First-principles data

crystal	symmetry	case	method	remark	result	measured
cubic Bi2Au	Fm-3m	-	PBE	-	V/N 30 Å³ per atom	-
(010)-oriented orthorhombic LaSeBr surface	Pnma	thickness t = 9.0 Å	PET-MAD-S 1.6 (machine-learned potential)	-	E_surf 0.3 J/m²	-
monoclinic SnPb5O6	Pm	two-dimensional structure, 2-layer slab	PBE0@PBE	doubtful	VBM depth below vacuum 4.7 eV	-
B2 IrAl	-	neutral Al(Ir) center, calculated in a cell of 32 atoms	PBE	doubtful	near-Fermi-level density of states (DOS, window half-width ≈ 0.4 eV) 0.256 states/eV per atom	-
hexagonal Ga2InP3	P63mc	neutral V(Ga) center (site 1 of 2), 36-atom supercell, referenced to the pure elements	r2SCAN+D4+SOC	doubtful: it includes the strain energy of another functional's geometry	defect formation energy 4.8 eV	-
rock-salt LiCl	Fm-3m	(110) surface, 3.6 Å film	r²SCAN	-	average nearest-neighbor distance 2.293 Å; film thickness measured between the outermost atomic centers 1.935 Å; separation of the closest pair of atoms 2.293 Å	-
Bi3Fe3S8	R-3m	-	PBE	-	lattice parameter along the a axis 7.705 Å; lattice constant c 18.88 Å; crystallographic density Dx 5.393 g cm⁻³; average nearest-neighbor distance 2.447 Å; mean interatomic distance between iron and its 4 nearest neighbouring atoms 2.413 Å	-
(110)-oriented zinc-blende HgTe surface	-	thickness t = 11.5 Å	MS2	-	calculated E_gap 0.4 eV	bulk HgTe (F-43m): band gap = 0 eV (a semimetal, at an unstated temperature)
tetragonal ordered Cd0.6Hg0.4Se0.2Te0.8	I-4m2	-	Stillinger-Weber (force field)	-	V/N 33 Å³ per atom	-
(100)-oriented tetragonal ordered InSb0.5As0.5 surface	P-4m2	thickness t = 11.4 Å	optB88-vdW	-	VBM depth below vacuum 4.7 eV	-
trigonal SnTi3S8	P-3m1	-	r2SCAN+rVV10	-	heat of formation -1.3 eV atom⁻¹	-
(11-20)-oriented rhombohedral Al4C3 surface	-	thickness t = 8.3 Å	HSE06	-	CBM depth below vacuum 3.5 eV	-
Co2NiSn2S2	C2/m	-	PBE	-	calculated E_gap 0.0 eV	-
4H-GaSe	-	two-dimensional structure, 1-layer-thick film	PBE0@PBE	-	calculated minimum direct band gap 3.710 eV	GaSe (P63mc): band gap = 3.0 eV (film, 2 layers, 77 K, scanning tunnelling spectroscopy)
Fe	-	(001) film, about 14 Å thick, with Cu for the outermost Fe	r²SCAN	doubtful	work function φ 4.4 eV	-
orthorhombic ordered Hf0.5Zr1.5CN	Cmmm	-	PBE	-	crystallographic density Dx 8.384 g cm⁻³; average nearest-neighbor distance 2.309 Å; lattice parameter along the a axis 6.568 Å; lattice constant b 9.266 Å; lattice constant c 3.282 Å; mean interatomic distance between nitrogen and its 6 nearest neighbouring atoms 2.320 Å	-
monoclinic GaLuO3	C2/m	-	r²SCAN	-	calculated maximum gap around the Fermi energy 3.440 eV; calculated ε(lowest unoccupied) − ε(highest occupied) 3.440 eV	-
(11-20)-oriented hexagonal NbS surface	P-6m2	thickness t = 4.9 Å	WC	-	work function φ 4.0 eV	-
Ga2ZnO4 spinel	-	-	GFN1-xTB (tight binding)	-	V/N 12 Å³ per atom	-
trigonal Ca2NH	P-3m1	neutral V(H) center, calculated in a cell of 36 atoms	PBEsol	-	average displacement of first-nearest-neighbor atoms away from the defect site 0.030 Å; largest host-atom relaxation distance 0.044 Å	-
monoclinic GaAlIn4As2Sb4	Cm	-	PBEsol	-	mean interatomic distance between aluminum and its 4 nearest neighbouring atoms 2.602 Å; mean interatomic distance between gallium and its 4 nearest neighbouring atoms 2.596 Å	-
(100)-oriented orthorhombic VTa surface	Cmmm	thickness t = 4.8 Å	PBE	-	work function φ 3.6 eV	-
CoPdNi	I4mm	(110) surface, 9.2 Å film	PBE	-	near-Fermi-level density of states (DOS, window half-width ≈ 0.2 eV) 1.215 states/eV per atom; spin polarisation in the vicinity of the Fermi level -77.55 %; maximum spin magnetic moment on a single atom 1.988 Bohr magnetons	-
orthorhombic ordered W0.5Mo0.5GeSi	Cmmm	neutral V(Ge) center, 36-atom supercell, referenced to the pure elements	PET-MAD-S 1.6 (machine-learned potential)	-	defect formation energy 0.9 eV	-